Simulation summary

Formula; Space group; System; experiment; Method; Result
LiFe5O8; F-43m; compare: structure; LiFe5O8 (P4332): volume = 10.32 Å³/atom (diffraction); LDA; "volume V calculated within the local density approximation (LDA) 8.74 A^3/atom; LDA formation energy -1.581 eV per atom; maximum atomic moment m_max within the LDA 2.99 μ_B"
KPbIF2; I4mm; compare: structure; -; LDA; "volume V calculated within the local density approximation (LDA) 22.65 A^3/atom; LDA formation energy -2.149 eV per atom"
orthorhombic magnesium beryllium hydride (MgBe₂H₆); Ibam; compare: mixture; -; LDA; "volume V calculated within the local density approximation (LDA) 8.48 A^3/atom; LDA formation energy -0.169 eV per atom"
hexagonal WB₃P₅; P6₃mc; compare: mixture; -; LDA; "volume V calculated within the local density approximation (LDA) 12.76 A^3/atom; LDA formation energy -0.432 eV per atom"
rhombohedral MgCN₂; R-3m; compare: mixture; formation enthalpy = -252.3 kJ/mol, or -0.6537 eV/atom; LDA; "volume V calculated within the local density approximation (LDA) 10.44 A^3/atom; LDA formation energy -0.814 eV per atom"
trigonal rubidium palladium carbide (Rb₂PdC₂); P-3m1; compare: mixture; volume = 26.30 Å³/atom (diffraction); LDA; "volume V calculated within the local density approximation (LDA) 24.39 A^3/atom; LDA formation energy 0.070 eV per atom"
tetragonal yttrium copper silicide (YCu₂Si₂); I4/mmm; compare: elements; -; LDA; "volume V calculated within the local density approximation (LDA) 14.84 A^3/atom; LDA formation energy -0.676 eV per atom"
rhombohedral sodium lanthanum cadmium oxide (NaLa₃CdO₆); R-3c; compare: mixture; -; LDA; "volume V calculated within the local density approximation (LDA) 14.12 A^3/atom; LDA formation energy -2.951 eV per atom"
cubic cerium magnesium fluoride (CeMgF₆); Fm-3m; compare: mixture; -; LDA; "volume V calculated within the local density approximation (LDA) 17.10 A^3/atom; LDA formation energy -3.790 eV per atom"
rhombohedral CsGeF₃; R3m; compare: mixture; -; LDA; "volume V calculated within the local density approximation (LDA) 18.63 A^3/atom; LDA formation energy -2.620 eV per atom"
triclinic sodium lithium copper chloride (Na₃Li₄Cu₂Cl₁₁); P-1; compare: mixture; -; LDA; "volume V calculated within the local density approximation (LDA) 19.69 A^3/atom; LDA formation energy -1.560 eV per atom; maximum atomic moment m_max within the LDA 0.42 μ_B"
cubic LaPt₄Cd intermetallic; F-43m; compare: mixture; -; LDA; "volume V calculated within the local density approximation (LDA) 17.98 A^3/atom; LDA formation energy -0.810 eV per atom"
monoclinic ordered K₀.₂Li₀.₈Br; P2₁; compare: mixture; -; LDA; "volume V calculated within the local density approximation (LDA) 25.80 A^3/atom; LDA formation energy -1.582 eV per atom"
monoclinic Be₆B₂O₉; P2₁; compare: mixture; -; LDA; "volume V calculated within the local density approximation (LDA) 6.72 A^3/atom; LDA formation energy -2.961 eV per atom"
orthorhombic strontium zirconium selenide (SrZrSe₃); Pnma; compare: elements; -; LDA; "volume V calculated within the local density approximation (LDA) 24.11 A^3/atom; LDA formation energy -1.660 eV per atom"
orthorhombic lanthanum rhodium germanide (La₂Rh₃Ge₅); Ibam; compare: mixture; -; LDA; "volume V calculated within the local density approximation (LDA) 17.97 A^3/atom; LDA formation energy -0.888 eV per atom"
orthorhombic zirconium titanium silicide (ZrTi₂Si₆); Cmcm; compare: mixture; -; LDA; "volume V calculated within the local density approximation (LDA) 14.43 A^3/atom; LDA formation energy -0.684 eV per atom"
FeBO3; Pnma; compare: structure; FeBO3 (R-3c): volume = 8.95 Å³/atom (diffraction); LDA; "volume V calculated within the local density approximation (LDA) 8.67 A^3/atom; LDA formation energy -1.967 eV per atom; maximum atomic moment m_max within the LDA 3.31 μ_B"
monoclinic V₄C₂N; C2; compare: mixture; -; LDA; "volume V calculated within the local density approximation (LDA) 9.41 A^3/atom; LDA formation energy -0.891 eV per atom"
KInO2; I-42d; compare: structure; -; LDA; "volume V calculated within the local density approximation (LDA) 16.76 A^3/atom; LDA formation energy -1.750 eV per atom"
orthorhombic palladium tin fluoride (PdSnF₈); Imm2; compare: mixture; -; LDA; "volume V calculated within the local density approximation (LDA) 12.04 A^3/atom; LDA formation energy -1.940 eV per atom"
cubic ordered NiGa₀.₅Al₀.₅; Fm-3m; compare: mixture; -; LDA; "volume V calculated within the local density approximation (LDA) 11.39 A^3/atom; LDA formation energy -0.572 eV per atom"
rhombohedral Li₆KAsSe₂; R-3m; compare: mixture; -; LDA; "volume V calculated within the local density approximation (LDA) 16.84 A^3/atom; LDA formation energy -1.060 eV per atom"
rhombohedral lutetium aluminum oxide (LuAlO₃); R-3; compare: mixture; -; LDA; "volume V calculated within the local density approximation (LDA) 10.82 A^3/atom; LDA formation energy -3.649 eV per atom"
LiCaRhCl6; P-31c; compare: mixture; -; LDA; "volume V calculated within the local density approximation (LDA) 20.67 A^3/atom; LDA formation energy -1.683 eV per atom"
TaO2; P21/c; compare: mixture; TaO2 (I41/a): volume = 11.31 Å³/atom (diffraction); LDA; "volume V calculated within the local density approximation (LDA) 11.25 A^3/atom; LDA formation energy -2.968 eV per atom"
VTcB2; I41md; compare: mixture; -; LDA; "volume V calculated within the local density approximation (LDA) 9.04 A^3/atom; LDA formation energy -0.680 eV per atom"